{"compound": "AlSb", "space_group": "No. 136", "system": "keeping the GaSb lattice", "expt.": "unstrained AlSb (F-43m): highest zone-centre phonon 319 cm⁻¹ (infrared reststrahlen reflectivity)", "method": "DFT-HSE06", "remark": "without LO-TO splitting", "ω_max(Γ) [cm⁻¹]": 340}
{"compound": "Pb4HgSe3Te2", "space_group": "R3m", "method": "GFN1-xTB (tight binding)", "cell volume per atom [A^3/atom]": 27.0}
{"compound": "ordered CdI₁.₅Cl₁.₅", "space_group": "No. 5", "method": "AM05", "remark": "doubtful: it includes the strain energy of another functional's geometry", "enthalpy of formation [eV per atom]": -0.68}
{"compound": "ordered Sr₀.₇₅Ca₀.₂₅Br₂", "space_group": "No. 139", "system": "uniaxially strained by +1.5% along [001]", "method": "DFT-r2SCAN", "remark": "without LO-TO splitting", "ω_max(Γ) [cm⁻¹]": 153}
{"compound": "CsRbAuAs", "space_group": "Ama2", "method": "EV93", "one-third of the trace of the high-frequency dielectric tensor": 6.251, "polarization-averaged long-wavelength refractive index": 2.500}
{"compound": "Zn4SSe3", "space_group": "P3m1", "system": "at 3 GPa", "method": "DFT-HSE06", "lattice parameter along the a axis [Å]": 3.921, "lattice parameter c [Å]": 12.88, "volumetric mass density [g cm⁻³]": 5.138, "average distance from each atom to its closest neighbor [Å]": 2.388, "smallest first-neighbour distance of selenium [Å]": 2.418, "maximum first-shell bond length around selenium [Å]": 2.442}
{"compound": "SiP", "space_group": "No. 160", "expt.": "SiP (Cmc21): volume 20.64 Å³/atom (293 K, diffraction)", "method": "r2SCAN+D3(BJ)", "cell volume per atom [A^3/atom]": 20.3}
{"compound": "wurtzite ZnS", "expt.": "volume 19.81 Å³/atom (diffraction)", "method": "optB88-vdW", "cell volume per atom [A^3/atom]": 20.5}
{"compound": "HfTeH2", "space_group": "R3m", "method": "DFT-r2SCAN", "cell volume per atom [A^3/atom]": 13.8}
{"compound": "Sn5Te", "space_group": "C2/m", "method": "DFT-r2SCAN", "enthalpy of formation [eV per atom]": 0.19}
{"compound": "La₂NiP₂", "space_group": "No. 139", "method": "DFT-PBEsol", "near-Fermi-level density of states (DOS, window half-width ≈ 0.2 eV) [states/eV per atom]": 0.291, "elastic constant C11 [GPa]": 133.7, "elastic constant C12 [GPa]": 73.01, "elastic constant C13 [GPa]": 3.74, "elastic constant C33 [GPa]": 153.5, "elastic constant C44 [GPa]": -6.08}
{"compound": "TaMnIrTl", "space_group": "No. 216", "method": "PBEsol+DMFT", "maximum PM-phase persistent d-shell moment [μ_B]": 2.027, "highest instantaneous on-site magnetic moment of the d electrons [μ_B]": 2.671}
{"compound": "ZnCd₃Zr₄Bi₄", "space_group": "No. 107", "method": "DFT-HSE06", "calculated band-gap energy [eV]": 0.00}
{"compound": "RhSi₂", "space_group": "No. 225", "method": "PET-OMAD-S (machine-learned potential)", "modulus of rigidity (Hill average) [GPa]": 35.54, "VRH Young's modulus [GPa]": 99.49, "elastic constant C11 [GPa]": 192.0, "elastic constant C12 [GPa]": 151.8, "elastic constant C44 [GPa]": 52.06, "Γ-point frequency of the computational cell's topmost phonon branch [cm⁻¹]": 363.6}
{"compound": "In₂AlBAs₄", "space_group": "No. 38", "system": "+2.25% biaxial strain parallel to (001), zero out-of-plane strain", "method": "DFT-r2SCAN", "softest optical mode frequency at q = 0 (negative if unstable) [cm⁻¹]": 51.27}
{"compound": "InBN₂", "space_group": "No. 115", "system": "uniaxially strained by +1.5% along [001]", "method": "SevenNet-l3i5+D3(BJ) (machine-learned potential)", "cell volume per atom [A^3/atom]": 10.2}